Computed values

| compound | space group | system | functional | remark | result | lab value |
|---|---|---|---|---|---|---|
| Zr$_{2}$S$_{3}$OI$_{4}$ | P1 | - | HSE06+D3 | - | mean nearest-neighbor distance d$_{NN}$(O) 1.699 Å | - |
| FeCrY$_{2}$ | R3m | - | r2SCAN+rVV10 | - | N(E) within ~0.4 eV of E$_{F}$ 1.035 states/eV per atom | - |
| K2HfPoO6 | Fm-3m | Nb substituting for Hf, 1 in 4 | r2SCAN-L | - | ΔE$_{sub}$ 1.26 eV | - |
| AlGa$_{6}$YN$_{8}$ | P-42m | neutral Al antisite on the Ga site (AlGa) (site 1 of 3), 32-atom supercell, referenced to the pure elements | hybrid DFT (HSE06) | - | formation energy E$_{f}$ -1.81 eV | - |
| Y$_{2}$OS$_{2}$(001) surface | P2$_{1}$/c | slab thickness = 13.4 Å | r2SCAN+rVV10 | - | ionization energy 6.29 eV | - |
| IrTi$_{2}$Si$_{2}$(010) surface | C2/m | slab thickness = 7.7 Å | r2SCAN+SOC | doubtful: it includes the strain energy of another functional's geometry | surface energy γ 2.39 J/m² | - |
| AgBC$_{4}$N$_{4}$ | P-43m | Ga atom occupying a N lattice site (GaN), 1 of 16 replaced | DFT (LDA) | doubtful | calculated largest E$_{g}$ near the Fermi energy 1.948 eV | - |
| ZrPt5Zn4 | P4/mmm | neutral Pt vacancy (site 2 of 3), 40-atom cell, from the pure elements | GAM | doubtful: it includes the strain energy of another functional's geometry | formation energy E$_{f}$ 2.85 eV | - |
| ZnSc$_{4}$MgO$_{8}$ | R3m | In atom occupying a Zn lattice site (InZn), 1 of 4 replaced | PET-OMat-S (machine-learned potential) | - | ΔE$_{sub}$ 0.11 eV | - |
| Mg4Pt5Cu | P4/mmm | - | hybrid DFT (HSE06) | - | calculated E$_{g}$ 0.00 eV | - |
| Zn$_{2}$SrK$_{2}$S$_{4}$(010) surface | C2/m | slab thickness = 8.0 Å | DFT (r2SCAN) | - | EA 2.40 eV | - |
| Mo$_{3}$WSe$_{7}$Te | Pm | neutral Mo vacancy defect (VMo) (next to 6 Se), supercell of 24 atoms | HSE06+D3(BJ) | doubtful | total magnetic moment per cell 0.500 μ_B; maximum spin magnetic moment on a single atom 0.139 μ_B | - |
| Y2ScAs2 | P4/mbm | neutral Sc vacancy, 30-atom cell | r2SCAN+SOC | - | N(E) within ~0.4 eV of E$_{F}$ 0.621 states/eV per atom | - |
| Pb$_{3}$Mg$_{5}$S$_{4}$Se$_{2}$Te$_{2}$ | I4mm | - | DFT-PBEsol | - | calculated E$_{g}$ 0.00 eV | - |
| orthorhombic CsMnO4 | Pnma | (001) surface, 7.9 Å film | hybrid DFT (HSE06) | - | EA 4.56 eV | - |
| Zn$_{5}$Pd$_{4}$Sr$_{2}$ | Fmmm | In atom occupying a Zn lattice site (InZn) (site 3 of 3), 1 of 15 replaced | BEEF-vdW | - | N(E) within ~0.4 eV of E$_{F}$ 0.375 states/eV per atom | - |
| ZrCl | P-3m1 | - | r2SCAN+D3(BJ) | - | volume 22.0 Å3/atom | ZrCl (R-3m): volume = 22.37 Å³/atom (diffraction) |
| cubic ZnS | - | Mn atom occupying a Zn lattice site (MnZn), 1 of 16 replaced | DFT (r2SCAN) | - | calculated largest E$_{g}$ near the Fermi energy 2.439 eV; calculated E$_{LUMO}$ − E$_{HOMO}$ 2.439 eV | undoped ZnS (zincblende, F-43m): band gap = 3.66 eV (300 K) |
| Pt2Ni2Cu5Al | C2 | (100) surface, 6.3 Å film | DFT (r2SCAN) | - | average nearest-neighbor distance ⟨d$_{NN}$⟩ 2.508 Å; extent of the slab's atomic coordinates along the surface normal 4.333 Å; minimum interatomic distance 2.436 Å | - |
| NiO$_{2}$ | - | 2D form | DFT-PBEsol | - | EA 6.76 eV | - |
| AlGa$_{3}$P$_{3}$As(010) surface | Pmm2 | slab thickness = 9.7 Å | r2SCAN+SOC | doubtful: it includes the strain energy of another functional's geometry | surface energy γ 0.89 J/m² | - |
| Ga$_{5}$Mg | R32 | neutral Ga antisite on the Mg site (GaMg), Ga-rich case, periodic cell with 24 atoms | OFR2 | doubtful: it includes the strain energy of another functional's geometry | formation energy E$_{f}$ 0.83 eV | - |
| Cu$_{2}$SiSe$_{3}$ | Cmc2$_{1}$ | - | DFT (r2SCAN) | - | hole effective mass (harmonic mean over directions) 0.665 mₑ | - |
| ZnCaAs(010) surface | C2/m | slab thickness = 12.6 Å | DFT-PBEsol | - | ionization energy 3.47 eV | - |
| HfBe$_{2}$(11-20) surface | P6/mmm | slab thickness = 7.5 Å | r2SCAN+rVV10 | - | work function φ 4.45 eV | - |
| SnSr$_{2}$O$_{4}$ | P4$_{2}$/ncm | vanadium atom occupying a Sn lattice site, 1 of 4 replaced | DFT-PBEsol | - | total magnetic moment per cell 1 μ_B; maximum spin magnetic moment on a single atom 0.800 μ_B | - |
| TaNbSi | - | (110) film, about 9 Å thick ({112} on the underlying tetragonal axes), with W for the outermost Ta | DFT-PBEsol | - | average nearest-neighbor distance ⟨d$_{NN}$⟩ 2.580 Å; vertical distance between the top and bottom atoms 6.935 Å; nearest-neighbour distance from a substitution site to the rest of the slab 2.557 Å | - |
| Fe$_{2}$VSc(110) surface | P4/mmm | slab thickness = 4.1 Å | DFT-PBEsol | doubtful | surface energy γ 2.10 J/m² | - |
| AgYSe$_{2}$(001) surface | P2$_{1}$2$_{1}$2$_{1}$ | slab thickness = 13.6 Å | hybrid DFT (HSE06) | - | average nearest-neighbor distance ⟨d$_{NN}$⟩ 2.657 Å; extent of the slab's atomic coordinates along the surface normal 13.36 Å; minimum interatomic distance 2.522 Å | - |
| BiSnRb | P6$_{3}$mc | Al atom occupying a Sn lattice site (AlSn), 1 of 8 replaced | hybrid DFT (HSE06) | - | total magnetic moment per cell 1 μ_B; maximum spin magnetic moment on a single atom 0.094 μ_B | - |
| Pb$_{2}$InI$_{5}$ | Fmmm | neutral I self-interstitial (I$_{\mathrm{i}}$), supercell of 32 atoms | DFT-PBEsol | doubtful | calculated largest E$_{g}$ near the Fermi energy 0.591 eV | - |
| Ga5Al2P7 | R3m | neutral P vacancy (site 3 of 7), 42-atom cell, from the pure elements | hybrid DFT (HSE06) | doubtful: it includes the strain energy of another functional's geometry | formation energy E$_{f}$ 4.00 eV | - |